Formula & Space group & observed & Theory & Electronic permittivity by r2SCAN \\
\hline
Nowotny–Juza lithium zinc phosphide & - & - & r2SCAN meta-GGA & 8.75 \\
Bi2Ga4S9 & P21/m & - & r2SCAN meta-GGA & 8.66 \\
chalcopyrite LiGaTe2 & I-42d & - & r2SCAN meta-GGA & 6.66 \\
monoclinic Ga$_{2}$Ca$_{3}$P$_{4}$ & C2/c & - & r2SCAN meta-GGA & 8.63 \\
orthorhombic calcium chloride (CaCl$_{2}$) & Pbca & - & r2SCAN meta-GGA & 2.93 \\
cubic Hg$_{3}$OCl$_{4}$ & P2$_{1}$3 & - & r2SCAN meta-GGA & 3.98 \\
MoO2(NO3)2 & P21/c & - & r2SCAN meta-GGA & 2.94 \\
delta-bismuth triborate & - & BiB3O6 (monoclinic, C2): electronic permittivity 2.9 (single crystal, along b, 300 K, polarized IR reflectivity) & r2SCAN meta-GGA & 4.15 \\
orthorhombic GaLa$_{3}$Se$_{6}$ & Cmc2$_{1}$ & - & r2SCAN meta-GGA & 6.56 \\
monoclinic AlGa$_{2}$AsSe$_{3}$ & Cm & - & r2SCAN meta-GGA & 7.26 \\
tetragonal ZnCd$_{2}$MgSe$_{4}$ & I$\bar{4}$ & - & r2SCAN meta-GGA & 5.77 \\
orthorhombic AlAuCd$_{2}$S$_{4}$ & Fmm2 & - & r2SCAN meta-GGA & 5.60 \\
monoclinic Tb$_{2}$PbTe$_{4}$ & P2/m & - & r2SCAN meta-GGA & 9.54 \\
tetragonal Sr$_{3}$GeO$_{5}$ & I4/mcm & - & r2SCAN meta-GGA & 3.42 \\
orthorhombic BeGeN$_{2}$ & Pca2$_{1}$ & - & r2SCAN meta-GGA & 5.12 \\
elpasolite YNaRb$_{2}$F$_{6}$ & - & - & r2SCAN meta-GGA & 2.06 \\
MgCd3S4 & P-4m2 & - & r2SCAN meta-GGA & 4.97 \\
tetragonal ZnLa$_{2}$BaO$_{5}$ & I4/mcm & - & r2SCAN meta-GGA & 4.45 \\
Cu2BeSiTe4 & I-42m & - & r2SCAN meta-GGA & 10.71 \\
monoclinic titanium pyroarsenate (TiAs$_{2}$O$_{7}$) & C2/c & - & r2SCAN meta-GGA & 4.01 \\
monoclinic AlGa$_{2}$Te$_{3}$ & C2/m & - & r2SCAN meta-GGA & 7.28 \\
wurtzite-derived zinc silicon nitride & - & - & r2SCAN meta-GGA & 4.79 \\
GaAlSb2 & R3m & - & r2SCAN meta-GGA & 12.50 \\
Cd4ZnTe5 & R3m & - & r2SCAN meta-GGA & 7.60 \\